We ran HSE06 on CrBr2Cl (space group C2/m) and found that its computed E_gap is 3.04 eV.
When the (022̄1) face of Sc₆Ga₂O (space group P3̄m1, no. 164) is calculated with r2SCAN+rVV10, the surface energy σ is 1.47 J/m^2.
When interstitial aluminum (Alᵢ) in GaTi₈N₄ (space group I4/m, no. 87) is calculated with r2SCAN, the single-Al insertion potential is -0.64 V, the effective volume of one added aluminum atom is 16.1 Å³ and the change in total cell magnetisation on addition of one aluminum atom is 0.00 μB.
We ran r2SCAN+rVV10 on the (001) face of RbSbF₅ (space group P1, no. 1) (remark: perhaps lowered by a distortion) and found that its surface energy σ is 0.34 J/m^2.
We ran r2SCAN on Zn₆Ti₃₆BN₂₄ (space group Cm, no. 8) (nonmagnetic calculation) and found that its ρ is 5.41 g cm⁻³, its crystal binding energy relative to isolated atoms is 5.94 eV/atom and its density of states at the Fermi level is 0.38 per eV per atom.
When SrLaCu₄ (space group Pmmm, no. 47) is calculated with r2SCAN, the atomic volume is 21.3 Å³/atom.
We ran r2SCAN on Mn₅GeSi₂ (space group Cmcm, no. 63) and found that its highest magnetic moment on any atom is 3.36 μB, its magnetization is 1.60 T, its magnitude of the spin polarization at the Fermi level is 6 % and its min(E_non-FM) − E_FM is 25 meV per magnetic atom.
When the (112) face of TiIrGe (space group Pnma, no. 62) is calculated with r2SCAN, the surface energy σ is 1.67 J/m^2.
When Ge3Si (space group P-4m2) is calculated with r2SCAN+rVV10, the atomic volume is 21.9 Å³/atom.
We ran r2SCAN on the (001) surface of Zr2BN (space group I41/amd) and found that its surface energy σ is 1.63 J/m^2.
We ran HSE06 on Sc₃MoN₄ (space group P2/c, no. 13) and found that its computed direct band gap is 1.43 eV.
When Ca₁₆Mg₇TiBi₁₆ (space group P1, no. 1) is calculated with r2SCAN+rVV10 (remark: the magnetic order is undecided), the magnetic moment is 0.05 μB per atom.
We ran r2SCAN+rVV10 on the (10-1) surface of CdSe2O5 (space group C2/c) and found that its surface energy σ is 0.37 J/m^2.
We ran r2SCAN+rVV10 on the (212) surface of TiAuAl2 (space group P4/mmm) and found that its work function φ is 4.37 eV.
We ran r2SCAN on YNb₂O₆ (space group C2/m, no. 12) and found that its highest magnetic moment on any atom is 0.21 μB, its magnetization is 0.00 T, its magnitude of the spin polarization at the Fermi level is 0.00 % and its min(E_non-FM) − E_FM is -5 meV per magnetic atom.
We ran r2SCAN+rVV10 on InGeTe₃ (space group R3̄, no. 148) and found that its atomic volume is 31.8 Å³/atom.
When Y₃Sc₂Ge₃ (space group P6₃/mcm, no. 193) is calculated with r2SCAN (remark: the magnetic order is undecided), the highest magnetic moment on any atom is 0.15 μB, the magnetization is 0.04 T, the magnitude of the spin polarization at the Fermi level is 19 % and the min(E_non-FM) − E_FM is 3 meV per magnetic atom.
We ran r2SCAN on a dilute Zn solute in Ir16ZnSi15 (space group Cm) (remark: with the Zn on Ir) and found that its dopant heat of solution ΔH_sol is 0.25 eV, its dissolution energy per dopant atom at saturation is 0.40 eV, its impurity relaxation volume Ω_rel is 2.1 Å³ and its E_b (solute–vacancy) is -0.35 eV.
When PrCo₄B (space group P6/mmm, no. 191) is calculated with r2SCAN, the atomic volume is 12.9 Å³/atom. Experimentally, it has a volume of 13.02 Å³/atom (diffraction).
We ran PBEsol on Ga₂Al₄O₉ (space group C2/m, no. 12) and found that its magnetic moment is 0.00 μB per atom.
When the (100) face of Fe₁₁Ir₅ (space group P4/mmm, no. 123) is calculated with r2SCAN, the surface energy σ is 2.77 J/m^2.
We ran r2SCAN on CuBe3S4 (space group I-42m) and found that its ρ is 2.99 g cm⁻³, its decomposition energy ΔE_d (compound minus competing phases) is 79 meV atom⁻¹, its crystal binding energy relative to isolated atoms is 4.30 eV/atom and its density of states at the Fermi level is 0.37 per eV per atom.
When ordered CdSiAs₀.₅P₁.₅ (space group C2, no. 5) is calculated with r2SCAN+rVV10, the rigidity modulus is 40 GPa and the elastic modulus is 103 GPa.
When CaPdZn (space group Pnma, no. 62) is calculated with r2SCAN, the ρ is 5.88 g cm⁻³, the decomposition energy ΔE_d (compound minus competing phases) is -16 meV atom⁻¹, the crystal binding energy relative to isolated atoms is 3.20 eV/atom and the density of states at the Fermi level is 0.35 per eV per atom.